Simulation summary

DFT-HSE06 run on Al3InAs4 (space group P2/c) (remark: doubtful: it includes the strain energy of another functional's geometry) finished: relative energy vs. I4/mmm ordering = -19.25 meV per atom
DFT-r2SCAN run on InCsI3 (space group R-3), under biaxial strain of -0.75% in the (0001) plane finished: volume per atom = 45.3 Å3/atom
DFT-r2SCAN run on Al3Ni2Ru (space group P-3m1), under biaxial strain of -0.75% in the (11-20) plane finished: strain perpendicular to the (11-20) plane = 0.560 %
DFT-r2SCAN run on AlCu2Ag (space group P4/mmm) finished: bulk modulus = 135 GPa
DFT-HSE06 run on TiHfYKO6 (space group F-43m) finished: calculated bandgap energy = 3.81 eV
rev-vdW-DF2 run on Sn3VSe8 (space group P-3m1) finished: magnetic moment per atom = 0.10 Bohr magnetons per atom
DFT-PBEsol run on SrGeCl6 (space group Fm-3m) finished: min. optical phonon freq. at Γ (imag. as negative) = -52.17 1/cm
DFT-PBEsol run on CuLa2LiO2S2 (space group P-4m2) finished: unit cell dimension a = 3.956 Å, lattice constant c = 8.423 Å, volumetric mass density = 5.599 g/cm³, mean nearest-neighbor separation = 2.363 Å
DFT-r2SCAN run on HgPb4Te5 (space group I4/mmm) finished: volume per atom = 33.7 Å3/atom
DFT-r2SCAN run on SnCdCs2TeSe3 (space group Cmm2) finished: directional harmonic mean hole mass ⟨1/m_h*⟩⁻¹ = 0.644 mₑ, relative energy vs. Cm ordering = -0.637 meV per atom
MACE-MPA-0 (machine-learned potential) run on Au2TeS (space group Cmc21) finished: G_VRH = 7.90 GPa, E_Hill = 21.51 GPa, isotropic Poisson ratio (VRH) = 0.361, longitudinal sound speed in the polycrystalline material = 2.039 km s⁻¹, transverse wave speed c_T in a polycrystalline solid = 0.951 km s⁻¹, Debye temperature (elastic) = 107.2 K
OFR2 run on InB5AsSb5 (space group P3m1) finished: calculated bandgap energy = 0.00 eV
HSE06+D3 run on C18H8N4O2 (space group C2/m), under an applied pressure of 0.5 GPa finished: unit cell dimension a = 10.31 Å, b = 15.85 Å, lattice constant c = 3.759 Å, volumetric mass density = 1.695 g/cm³, mean nearest-neighbor separation = 1.199 Å, shortest C–X distance (X in the first shell) = 1.082 Å; vs measured: C18H8N4O2 (C2/m): a = 10.591, b = 16.035, c = 3.802 Å (296 K, X-ray diffraction, on the paper's own axes)
DFT-r2SCAN run on Ti3Sn (space group Pm-3m), -0.8% biaxial strain in the (001) plane finished: calculated bandgap energy = 0.00 eV
DFT-PBEsol run on Ni7Pd2Fe2Mn (space group Pmm2), (001)-plane biaxial strain: +3%, cell clamped out of plane finished: mean nearest-neighbor separation = 2.531 Å, shortest Pd–X distance (X in the first shell) = 2.585 Å, distance from Pd to its farthest first-shell neighbor = 2.628 Å
MS-PBEl run on Pb5Se5O (space group C2/m) finished: density of states within about 0.4 eV of the Fermi energy = 0.426 states/eV per atom
HSE06+D3(BJ) run on C4H5NO4Se (space group P-1), +0.8% uniaxial strain along [010] (remark: doubtful: a label or description may not fit the structure that was computed) finished: strain energy = -0.050 meV per atom, uniaxial tensile stress (negative in compression) = -0.005 GPa
sX-LDA run on Cd2Pb2SSe3 (space group Cm), under an applied pressure of 3 GPa finished: calculated E_g (direct) = 1.112 eV
SevenNet-l3i5+D3(BJ) (machine-learned potential) run on PbAl2ZrO6 (space group R32) (remark: without LO-TO splitting) finished: highest-frequency Γ mode without LO–TO splitting = 762 1/cm
SevenNet-0 (machine-learned potential) run on In4C3 (space group R-3m) finished: bulk modulus = 134 GPa
DFT (LDA) run on HfZr4N5 (space group I4/mmm) finished: density of states within about 0.2 eV of the Fermi energy = 0.312 states/eV per atom
DFT-r2SCAN run on Mo3Ti4 (space group Cm) finished: calculated bandgap energy = 0.00 eV
DFT-r2SCAN run on AuScCa2S6 (space group Fm-3m), with the lattice vectors of Ba2ScAuS6 finished: density of states within about 0.2 eV of the Fermi energy = 0.588 states/eV per atom
DFT-r2SCAN run on BiRuNaSbO6 (space group R3), under biaxial strain of +2.4% in the (0001) plane finished: unit cell dimension a = 5.560 Å, lattice constant c = 15.01 Å, volumetric mass density = 6.825 g/cm³, mean nearest-neighbor separation = 2.092 Å, shortest Na–X distance (X in the first shell) = 2.277 Å, distance from Na to its farthest first-shell neighbor = 2.277 Å